GGA-PBEsol gives rock-salt HfC (space group Fm-3m) (remark: without LO-TO splitting) a highest-frequency Γ mode without LO–TO splitting of 457 cm^-1.
PET-OMat-S (machine-learned potential) gives rhombohedral ordered In0.25Sc0.25Al0.5N (space group R-3m, rhombohedral) (remark: without LO-TO splitting) a highest-frequency Γ mode without LO–TO splitting of 695 cm^-1.
GGA-PBEsol gives hexagonal ScN (space group P63mc, hexagonal) (at the lattice parameters of GaN) (remark: doubtful; without LO-TO splitting) a highest-frequency Γ mode without LO–TO splitting of 724 cm^-1. Experiment gives ScN (Fm-3m) a highest zone-centre phonon of 340.7 cm⁻¹ (film, spectroscopic ellipsometry).
PBE+rVV10L predicts that cubic LiPd2As (space group Fm-3m, cubic) (remark: without LO-TO splitting) has a highest-frequency Γ mode without LO–TO splitting of 358 cm^-1.
PET-MAD-S 1.6 (machine-learned potential) predicts that monoclinic WRu3O8 (space group P2/m, monoclinic) (remark: without LO-TO splitting) has a highest-frequency Γ mode without LO–TO splitting of 678 cm^-1.
GGA-PBEsol gives trigonal Sc3InAl2N6 (space group P3m1, trigonal) (remark: without LO-TO splitting) a highest-frequency Γ mode without LO–TO splitting of 700 cm^-1.
PBE+D3 gives rhombohedral Mg2PCl (space group R3m, rhombohedral) (remark: without LO-TO splitting) a highest-frequency Γ mode without LO–TO splitting of 401 cm^-1.
PET-OMat-S+D3(BJ) (machine-learned potential) gives monoclinic ordered BiSbSe1.5Te1.5 (space group Cm, monoclinic) (remark: without LO-TO splitting) a highest-frequency Γ mode without LO–TO splitting of 197 cm^-1.
PBE+D3(BJ) gives trigonal Sn2ZrS6 (space group P-3m1, trigonal) (remark: without LO-TO splitting) a highest-frequency Γ mode without LO–TO splitting of 355 cm^-1.
rigid-ion Morse (force field) predicts that tetragonal ordered Mg0.5Zn0.5O (space group P4/mmm, tetragonal) (+2% [100] uniaxial strain, lateral dimensions fixed) (remark: without LO-TO splitting) has a highest-frequency Γ mode without LO–TO splitting of 650 cm^-1.
r²SCAN+D3(BJ) predicts that rhombohedral ordered AlP0.75As0.25 (space group R3m, rhombohedral) (remark: without LO-TO splitting) has a highest-frequency Γ mode without LO–TO splitting of 473 cm^-1.
GGA-PBEsol gives sinoite (Si2N2O) (pressure: 8 GPa) (remark: without LO-TO splitting) a highest-frequency Γ mode without LO–TO splitting of 1065 cm^-1.
GGA-PBE predicts that L12 Ag3Au (remark: without LO-TO splitting) has a highest-frequency Γ mode without LO–TO splitting of 154 cm^-1.
PET-OMAD-S (machine-learned potential) gives cubic Ba2ZnTeO6 (space group Fm-3m, cubic) (ε_biax = +2% in the (001) plane) (remark: without LO-TO splitting) a highest-frequency Γ mode without LO–TO splitting of 655 cm^-1.
PET-OMat-S (machine-learned potential) predicts that 3R-CuInO2 (ε_biax = +1% in the (10-10) plane) (remark: without LO-TO splitting) has a highest-frequency Γ mode without LO–TO splitting of 610 cm^-1. Experiment gives unstrained CuInO2 (3-layer polytype, R-3m) a highest zone-centre phonon of 678 cm⁻¹ (powder, Raman).
MACE-MPA-0 (machine-learned potential) gives Sr2RuHfO6 (space group I4/m) (remark: without LO-TO splitting) a highest-frequency Γ mode without LO–TO splitting of 730 cm^-1.
GGA-PBE predicts that a two-dimensional (2D) nanosheet of WSeTe (+4.5% in-plane biaxial strain) (remark: without LO-TO splitting) has a highest-frequency Γ mode without LO–TO splitting of 259 cm^-1.
EAM (force field) gives L12 PdNi3 (remark: without LO-TO splitting) a highest-frequency Γ mode without LO–TO splitting of 280 cm^-1.
vdW-DF-cx gives wurtzite MgSe (remark: without LO-TO splitting) a highest-frequency Γ mode without LO–TO splitting of 290 cm^-1.
PET-OMAD-S+D3(BJ) (machine-learned potential) predicts that As2STe2 (space group R3m) (remark: without LO-TO splitting) has a highest-frequency Γ mode without LO–TO splitting of 226 cm^-1.
SevenNet-0 (machine-learned potential) predicts that orthorhombic BaPbSi2O6 (space group Amm2, orthorhombic) (remark: doubtful: it relaxed to a cell whose proportions differ from the given one's by over 8%; without LO-TO splitting) has a highest-frequency Γ mode without LO–TO splitting of 971 cm^-1.
PET-OMat-S+D3(BJ) (machine-learned potential) gives monoclinic Al2O3 (space group C2/m, monoclinic) (at the lattice parameters of Ga2O3) (remark: without LO-TO splitting) a highest-frequency Γ mode without LO–TO splitting of 711 cm^-1. When unstrained Al2O3 (corundum, R-3c) is measured, the highest zone-centre phonon is 751 cm⁻¹ (ceramic, Raman backscattering).
GFN1-xTB (tight binding) predicts that orthorhombic GeSi5 (space group Imm2, orthorhombic) (+3% [001] uniaxial strain, lateral dimensions fixed) (remark: without LO-TO splitting) has a highest-frequency Γ mode without LO–TO splitting of 415 cm^-1.
vdW-DF predicts that tetragonal ordered Ge0.75Si0.25 (space group P-4m2, tetragonal) (strained +4.5% in shear between [100] and [001]) (remark: without LO-TO splitting) has a highest-frequency Γ mode without LO–TO splitting of 369 cm^-1.